First-principles data

## NaY(PO$_{4}$)F (C2/m)
r2SCAN+U ΔSCF, scaled to measurement results
estimated lowest 4f→5d absorption energy of Ce³⁺: 4.01 eV

## Gd$_{3}$Ga (Pm-3m)
DFT (r2SCAN) results
magnetization M: 5.80 μB per atom

## Hf$_{4}$NbN$_{4}$ (I4/m)
DFT (r2SCAN) results
elongation of the Wulff shape: 1
equilibrium morphology flatness: 1.045
Wulff area ratio A$_{hkl}$/A$_{total}$ for the dominant form: 62 %
area-averaged γ of the equilibrium crystal shape (ECS): 1.85 J m-2
energy of formation for a particle 5 nanometres in size: -1.446 eV atom⁻¹
sphericity of the Wulff shape: 0.83

## LiMgPt$_{2}$Al$_{2}$ (P-3m1), (20-21) slab
DFT (r2SCAN) results
E$_{surf}$: 1.34 J m-2

## Ag2ZnSiSe4 (I-4)
the study of doping limits (r2SCAN, against HSE06's band edges) results
n-type doping limit below the conduction band minimum: 0.729 eV
p-type doping limit above the VBM: 0.24 eV

## Mg2SiSe4 (Pnma)
hybrid DFT (HSE06) results
theoretical lowest direct bandgap: 3.06 eV
theoretical fundamental gap including spin–orbit effects: 3.05 eV

## ThSi2 (I41/amd), (001) surface
DFT-PBEsol results
E$_{surf}$: 1.19 J m-2

## ordered PbHf$_{0.75}$Ti$_{0.25}$O$_{3}$ (Pm)
DFT (r2SCAN) results
B$_{0}$: 136 GPa

## Rb4Ca3F10 (I4/mmm), (001) surface
DFT (r2SCAN) results
valence band maximum below the vacuum level: 6.87 eV

## LaPd$_{2}$Sb$_{2}$ (P4/nmm)
DFT (r2SCAN) results
formation energy: -0.95 eV atom⁻¹

## Ce$_{2}$MgSi$_{2}$ (P4/mbm)
DFT (r2SCAN) results
remark: the magnetic order is undecided
maximum local moment m$_{max}$: 0.91 Bohr magnetons
magnetization: 0.20 T
absolute value of the spin polarization at E$_{F}$: 61 %
FM stabilisation energy against the most favourable competing order: 1 meV per magnetic atom
experimental value: ordered moment = 1.4 μB (for Ce, at 2 K, by neutron diffraction, on a single crystal)

## ZrTaN$_{2}$ (P4/mmm)
DFT (LDA) results
modulus of rigidity: 164 GPa
tensile modulus: 423 GPa

## Ca$_{2}$LaTaO$_{6}$ (Pc)
hybrid DFT (HSE06) results
formation energy: -3.26 eV atom⁻¹

## strontium yttrium oxide (Fd-3m), (100) slab
r2SCAN+rVV10 results
remark: may be polar
E$_{surf}$: 1.65 J m-2

## C49-titanium disilicide, Sb in dilute solid solution
DFT (r2SCAN) results
solution energy of Sb: 1.58 eV
enthalpy of solution of Sb at saturation: 1.58 eV
ΔV per Sb atom: 11.3 Å³

## diamond cubic silicon (Fd-3m), (100) slab
DFT (r2SCAN) results
valence band maximum below the vacuum level: 5.11 eV
experimental value: ionisation energy = 5.3 eV (diamond, single crystal, (100) face, clean 2x1 reconstructed surface)

## Sc$_{3}$Pb (I4/mmm)
DFT (r2SCAN) results
magnetization M: 0.00 μB per atom

## L1₁-ordered PtCu, (01-12) slab
DFT (r2SCAN) results
r²SCAN adsorption energy of H: -0.697 eV

## ordered HgSe$_{0.25}$S$_{0.75}$ (Pmn2$_{1}$)
r2SCAN+rVV10 results
B$_{0}$: 56 GPa

## Y$_{2}$CI$_{2}$ (P-3m1)
hybrid DFT (HSE06) results
theoretical lowest direct bandgap: 1.60 eV

## AgPb$_{4}$O$_{4}$Cl (P4/n)
r2SCAN+rVV10 results
formation energy: -1.16 eV atom⁻¹

## tetragonal spinel zinc germanate
hybrid DFT (HSE06) results
high-frequency dielectric constant: 3.69
frequency of the lowest Γ-point optical mode: 112 cm-1
highest Γ-point phonon frequency including LO–TO splitting: 733 cm-1

## orthorhombic La$_{2}$CoO$_{4}$
hybrid DFT (HSE06) results
theoretical bandgap: 3.52 eV

## WGeAs (C2/m)
DFT (r2SCAN) results
density: 10.85 g/cm³
energy relative to competing phases: 37 meV/atom
cohesive energy: 4.92 eV atom⁻¹
DOS at E$_{F}$: 0.18 per eV per atom

## LaCuS$_{3}$ (P2$_{1}$)
DFT (r2SCAN) results
average volume per atom: 21.4 A^3/atom

## GeIrTe (Pbca)
hybrid DFT (HSE06) results
theoretical bandgap: 0.96 eV

## Cs$_{8}$Cd$_{7}$In$_{8}$ReF$_{48}$ (Cm)
DFT (r2SCAN) results
B$_{0}$: 33 GPa

## Zr$_{4}$SiC$_{2}$ (P6$_{3}$/mmc), (0001) slab
RPBE results
remark: on (0001), with the saddle 0.17 eV below the gas
RPBE activation energy for NH$_{3}$ dissociation from the gas phase: 0.00 eV

## B19 TiPt (Pmma)
DFT (r2SCAN) results
formation energy: -1.00 eV atom⁻¹

## Ag$_{2}$PtF$_{6}$ (R-3)
r2SCAN+D4 results
magnetization M: 0.00 μB per atom

## orthorhombic perovskite NaPaO$_{3}$
r2SCAN+rVV10 results
formation energy: -3.33 eV atom⁻¹

## Zr$_{3}$Zn$_{3}$N (Fd-3m)
r2SCAN+rVV10 results
B$_{0}$: 144 GPa